vdW-DF2 gives an atomically thin sheet of BiCrS<sub>2</sub>Br<sub>2</sub> in #25 (2L) (remark: doubtful) a WF of 6.40 eV.

PBE+D3(BJ) gives P<sub>Se</sub> (site 1 of 3) in ordered In<sub>0.5</sub>Ga<sub>0.5</sub>Se<sub>0.75</sub>Te<sub>0.25</sub> in #1 (+1% biaxial strain in the (100) plane (indexed on the ordered cell), 1 in 12) a substitutional energy of 1.33 eV.

PBE predicts that a (11-20) slab of ordered Cd<sub>0.5</sub>Zn<sub>0.5</sub>O in #160 (thickness t = 6.9 Å) has a mean nearest-neighbor separation of 1.987 Å, a geometric slab thickness excluding atomic radii of 5.527 Å and a shortest interatomic contact of 1.884 Å.

PBEsol gives neutral V<sub>K</sub> in ordered KTa<sub>0.5</sub>Nb<sub>0.5</sub>O<sub>3</sub> in #225 (40-atom supercell, referenced to the pure elements) a defect formation energy of 4.40 eV.

PBE0 predicts that As<sub>Sb</sub> (next to 2 Se and 4 Te) in BiSb<sub>3</sub>Se<sub>3</sub>Te<sub>3</sub> in #1 (1-in-9 replacement) has a calculated widest band gap in the vicinity of the Fermi level of 1.087 eV and a calculated HOMO-LUMO gap of 1.087 eV.

PBE0@PBE predicts that Ba<sub>2</sub>HF<sub>3</sub> in #160 has a calculated E<sub>gap</sub> of 6.05 eV.

PBE0@PBE gives As substituting for Se in MgZnSSe in Pmm2 (1 in 8) (remark: doubtful) a calculated widest band gap in the vicinity of the Fermi level of 1.917 eV.

PBEsol gives GeSi<sub>5</sub> in #10 a lattice constant a of 5.469 Å, a b-axis lattice constant of 3.876 Å, a lattice parameter c of 11.63 Å, a crystal density of 2.869 g/cm^3, a mean nearest-neighbor separation of 2.361 Å and a cell angle beta (conventional cell) of 90.03 degrees.

r2SCAN gives a neutral Hf vacancy in HfNbC2 in P4/mmm (32-atom cell, from the pure elements) (remark: doubtful) a defect formation energy of 7.10 eV.

GW (G0W0 from PBEsol) predicts that ordered MgTe<sub>0.5</sub>Se<sub>0.5</sub> in #115 has a calculated E<sub>gap</sub> of 3.10 eV.

PBE gives a (010) surface slab of titanium tin oxide TiSnO<sub>4</sub> (~10 Å thick ({110} of the parent tetragonal lattice), outermost O replaced by Se) an electronic density of states near the Fermi level (within about 0.2 eV) of 0.152 states/eV per atom.

PBEsol predicts that a (11-20) slab of CuPt-type In<sub>0.5</sub>Al<sub>0.5</sub>P (thickness t = 8.0 Å) has an EA of 4.18 eV.

PBE predicts that C substituting for N in GaAl3N4 in P-43m (1 in 16) has a net spin magnetization integrated over the cell of 1 μ_B and a largest atomic spin magnetic moment of 0.473 μ_B.

PBEsol gives a (001) slab of zirconium nickel arsenide ZrNi<sub>4</sub>As<sub>2</sub> in #136 (thickness t = 5.6 Å) an electronic density of states near the Fermi level (within about 0.2 eV) of 0.876 states/eV per atom.

LDA predicts that Si substituting for B (site 1 of 2) in BN in P3m1 (under +1% of biaxial strain in the (0001) plane, 1 in 18) has a calculated widest band gap in the vicinity of the Fermi level of 1.929 eV and a calculated HOMO-LUMO gap of 0.977 eV. As measured, undoped BN (phase not stated) has a band gap of 6.4 eV (300 K, indirect).

revPBE predicts that the copper silver chloride CuAgCl<sub>2</sub> in #115 (remark: doubtful: the cell and its end members may not have kept one structure) has an excess enthalpy over a mechanical mixture of F-43m CuCl and F-43m AgCl of 7.502 meV atom⁻¹.

HSE06@PBE gives a (0001) slab of tin oxide SnO<sub>2</sub> in #152 (thickness t = 6.4 Å) a calculated E<sub>gap</sub> of 2.90 eV. As measured, bulk SnO2 (rutile, P42/mnm) has a band gap of 3.7 eV.

PBEsol gives Sr in #229 an average volume per atom of 51.2 Å³/atom. When Sr (Fm-3m) is measured, the volume is 56.32 Å³/atom (diffraction).

PBEsol gives Bi substituting for Sn in PbSnSTe in R3m (1 in 7) a substitutional energy of 0.73 eV.

r²SCAN+D3(BJ) gives an atomically thin sheet of TiSn<sub>3</sub>S<sub>7</sub>Se in #8 (1 ML) a formation enthalpy of -0.69 eV/atom.

PBE predicts that Na<sub>Sr</sub> in ordered Sr<sub>0.5</sub>Ca<sub>0.5</sub>TiO<sub>3</sub> in #121 (1-in-4 replacement) has a lattice constant a of 5.471 Å, a lattice parameter c of 7.854 Å, an average nearest-neighbor distance at the 12-coordinate dopant site of 2.779 Å and a change in average atomic volume of -0.463 %.

PBE+D3(BJ) predicts that ordered Sb<sub>2</sub>Se<sub>1.5</sub>Te<sub>1.5</sub> in #2 has a lattice constant a of 4.149 Å, a b-axis lattice constant of 7.184 Å and a lattice parameter c of 10.01 Å.

PBE predicts that Ti<sub>Sc</sub> in scandium zinc silicide ScZnSi in #187 (16.7% Ti-doped) has a lattice constant a of 4.174 Å, a lattice parameter c of 3.216 Å, an average nearest-neighbor distance at the 12-coordinate dopant site of 2.878 Å and a change in average atomic volume of -2.350 %.

PET-OMAD-S (machine-learned potential) predicts that a (100) slab of Ge<sub>2</sub>Si in #74 (hydrogen-terminated film, 4.0 Å thick) has a surface formation energy with respect to the bulk and H<sub>2</sub> molecules of 0.247 J m⁻².

r2SCAN gives a (100) slab of ordered Hf<sub>0.5</sub>Zr<sub>0.5</sub>S<sub>2</sub> in #119 (thickness t = 5.1 Å) an ionization potential (IP) of 6.52 eV.

PBE predicts that HgMg3S3Se in P3m1 has a lattice constant a of 4.138 Å, a lattice parameter c of 13.46 Å, a crystal density of 3.732 g/cm^3, a mean nearest-neighbor separation of 2.501 Å and a shortest interatomic contact of 2.470 Å.

PW91 predicts that VTiCN in #160 has an electronic density of states near the Fermi level (within about 0.4 eV) of 0.423 states/eV per atom.

PBEsol predicts that a (11-20) slab of ordered PbS<sub>0.75</sub>Se<sub>0.25</sub> in #166 (thickness t = 4.2 Å) has a surface energy of 0.27 J m⁻².

GFN1-xTB (tight binding) gives neutral V<sub>Nb</sub> in niobium molybdenum selenide NbMoSe<sub>4</sub> in #8 (simulation box of 36 atoms) an electronic density of states near the Fermi level (within about 0.4 eV) of 0.805 states/eV per atom.

PBE predicts that a (001) slab of rutile IrO<sub>2</sub> (thickness t = 6.4 Å) has a mean nearest-neighbor separation of 1.917 Å, a geometric slab thickness excluding atomic radii of 4.837 Å and a shortest interatomic contact of 1.892 Å.

PBE gives the lanthanum nickel phosphide LaNi<sub>2</sub>P<sub>2</sub> in #139 a lattice constant a of 4.009 Å, a lattice parameter c of 9.650 Å, a crystal density of 6.813 g/cm^3, a mean nearest-neighbor separation of 2.470 Å and a shortest interatomic contact of 2.311 Å. In experiments on LaNi2P2 (I4/mmm), a = 4.01, c = 9.604 Å (295 K, X-ray diffraction).

PBEsol predicts that an atomically thin sheet of CrSeTe in #156 (1 ML) (remark: doubtful) has a WF of 5.04 eV.